Q: What does r2SCAN+rVV10 give for rhombohedral InNaO₂ [R3̄m, rhombohedral]?
A: The D_calc is 5.77 g cm⁻³, the formation energy with respect to competing phases is -182 meV per atom and the cohesive energy is 4.30 eV/atom.

Task: estimate the r2SCAN result for rhombohedral AlSc₁₆Ge₁₅O₅₆ [R3̄m, rhombohedral].
Answer: magnetic moment 0.00 Bohr magnetons per atom

Task: estimate the HSE06 result for cubic Ca₃Al₃GeTaO₁₂ [Ia3̄, cubic].
Answer: calculated energy band gap 6.01 eV

Q: What does r2SCAN+rVV10 give for cubic ScCoTe [F4̄3m, cubic]?
A: The K0 is 125 GPa.

Q: What does PET-MAD, on structures that it relaxed and DFT didn't give for a (101̄0)-oriented surface of hexagonal Mn₁₂Lu₂P₇ [P6̄, hexagonal] (remark: on the Mn2P side of (10−10), with the saddle 1.02 eV below the gas)?
A: The activation energy for dissociative chemisorption of H₂(g) (ML potential energies and geometries) is 0.00 eV.

Task: estimate the r2SCAN result for Sc3AgN [Pm-3m].
Answer: E_form -1.00 eV/atom

Task: estimate the r2SCAN result for a neutral vacancy on the zirconium sublattice (V_Zr) in trigonal In₂Ti₃ZrN₂ [P3m1, trigonal].
Answer: net magnetic moment of the vacancy supercell relative to the pristine supercell 0.00 μB

Task: estimate the r2SCAN+rVV10 result for Sc5As4Se [Immm].
Answer: magnetic moment 0.00 Bohr magnetons per atom

Q: What does r2SCAN give for tetragonal Al₈Ag [I4/mmm, tetragonal]?
A: The shear elastic modulus is 43 GPa and the E is 111 GPa.

Q: What does r2SCAN give for a (213)-oriented surface of tetragonal Ir₃WTi₄ [I4/mmm, tetragonal]?
A: The workfunction is 3.88 eV.

Task: estimate the r2SCAN result for orthorhombic Zr₂MgN₃ [Pnma, orthorhombic].
Answer: E_form -1.74 eV/atom

Task: estimate the r2SCAN with independent particles and HSE06's gap, at 589 nm result for orthorhombic InO₂H [Pmn2₁, orthorhombic] (gap: HSE06, wavelength: 589, thickness: 500).
Answer: refractive index at 589 nm (for photon energies below the direct gap) 1.92 and birefringence at 589 nm (if below the direct band gap) 0.017

Q: What does r2SCAN+rVV10 give for tetragonal Al₄RuLaGe₂ [P4/mmm, tetragonal]?
A: The shear elastic modulus is 56 GPa and the E is 142 GPa.

Q: What does the study of a defect (r2SCAN, against HSE06's band edges, with one trapped carrier's self-interaction removed) give for Zn on Y's site in Gd2S3-type Y2O3 [Pnma]?
A: The ΔEf of the defect at midgap under optimal growth conditions for its formation is 0.98 eV.

Q: What does r2SCAN+rVV10 give for monoclinic Tl₂Eu₃ [C2/c, monoclinic]?
A: The D_calc is 8.91 g cm⁻³, the formation energy with respect to competing phases is 32 meV per atom, the cohesive energy is 2.83 eV/atom and the density of states at the Fermi level is 0.83 per eV per atom.

Task: estimate the r2SCAN+rVV10 result for B8 BaO.
Answer: D_calc 6.30 g cm⁻³, formation energy with respect to competing phases 9 meV per atom and cohesive energy 5.36 eV/atom
Experimentally, BaO (Fm-3m) has a cohesive energy of 5.04 eV per atom (with the zero-point motion left in, extrapolated to 0 K, from enthalpies of formation and atomisation). Experimentally, BaO (cubic, Fm-3m) has a density of 5.992 g/cm³ (single crystal, 298 K).